Simulation summary

r²SCAN run on cubic GaGe (F-43m) finished: formation energy from the elements = 0.18 eV per atom
r²SCAN run on orthorhombic Mg3RhSn (Cmcm), (100)-oriented surface finished: surface energy per unit area = 1.01 J/m^2
r²SCAN run on SrMg5Al2 (Immm), (103) surface finished: surface energy per unit area = 0.74 J/m^2
r²SCAN run on tetragonal Sc2S (P4/nmm) finished: volume per atom = 20.6 Å3/atom
r2SCAN+rVV10 run on monoclinic BiCrO3 finished: K0 = 151 GPa
r²SCAN run on cubic TbIrGa3 (Pm-3m) finished: K0 = 129 GPa
r2SCAN+rVV10 run on h-YInO3, (11-20)-oriented surface finished: electron affinity at the semilocal level = 3.46 eV, semilocal ionisation potential IP = E_vac − EV = 6.08 eV
a Pourbaix diagram (r2SCAN, with tabulated energies of ions and oxides) run on triclinic MnTaO4 (P-1), pH: 7 finished: thermodynamic driving force for aqueous decomposition at pH 7 and a potential of 1.23 V = 0.03 eV per atom, fraction of non-O, non-H atoms dissolved or released as gas at pH 7 and 1.23 V = 0.00 %, volume ratio of oxygen-containing solid products to the parent phase at pH 7 and 1.23 V = 1.1
r²SCAN run on La31Cr (Pm-3m) finished: volume per atom = 37.3 Å3/atom
r²SCAN run on tetragonal Cd2GeSiN4 (I-4) finished: theoretical density = 6.40 g/cm3, E_compound − E_competing phases = 20 meV per atom, atomization energy per atom = 4.14 eV per atom
r²SCAN run on orthorhombic CaScNi (Cmcm) finished: K0 = 41 GPa
r2SCAN+rVV10 run on tetragonal In2MoO6 (P42/mnm) finished: magnetization M = 0.00 Bohr magnetons per atom
r2SCAN, harmonic run on tetragonal Ba2NiScPO3 (P4/nmm) finished: lowest zone-center optical phonon frequency from r2SCAN (imaginary modes shown as negative) = -20 cm^-1, largest vibrational wavenumber at the Brillouin-zone centre (r2SCAN, LO shift omitted) = 610 cm^-1, lowest wavenumber of the cell-doubling phonons calculated with r2SCAN (negative if imaginary) = -22 cm^-1, r²SCAN minimum phonon frequency (negative if imaginary, otherwise set to 0) = -22 cm^-1, maximum phonon frequency (r2SCAN) = 680 cm^-1
r²SCAN run on AgAlTe2 (I-42d) finished: volume per atom = 30.7 Å3/atom; vs measured: volume = 29.31 Å³/atom (diffraction)
r²SCAN run on orthorhombic Sm3Cu4Ge4 (Immm) finished: G = 67 GPa, Young modulus = 166 GPa
HSE06 run on orthorhombic Rb2CdGeSe4 (Fddd) finished: computed energy gap = 2.95 eV